DFT results

[r2SCAN] PdPt3GeSi3 (Pm, no. 6): volume = 15.3 Å³/atom
[PET-OMAD-S (machine-learned potential)] BaBC7 (Amm2, no. 38): bulk modulus = 126 GPa
[GW (G0W0@PBEsol)] CdZn3Se4 (P3m1): calculated smallest direct gap = 1.722 eV [experimental value: CdZn3Se4 (alloy, F-43m): band gap = 2.46 eV (film, 15 K, photoluminescence)]
[PBEsol] TaV3C4 (Cmmm): density of states within about 0.2 eV of the Fermi level = 0.495 states/eV per atom
[PET-OMat-S (machine-learned potential)] monoclinic hafnia (P21/c, no. 14), -2% biaxial strain in the (001) plane: energy relative to the unstrained cell = 12.08 meV/atom, mean in-plane stress, positive in tension = -8.209 GPa
[PBEsol] AlBi3O6 (Imm2, no. 44): formation energy = -1.56 eV/atom
[PBEsol] Al2YScO6 (R32, no. 155): electron effective mass = 3.09 m_e
[TPSS] rock salt silver(I) fluoride (Fm-3m, no. 225), +2.4% uniaxial strain along [001], other dimensions held (remark: doubtful): density of states within about 0.2 eV of the Fermi level = 0.175 states/eV per atom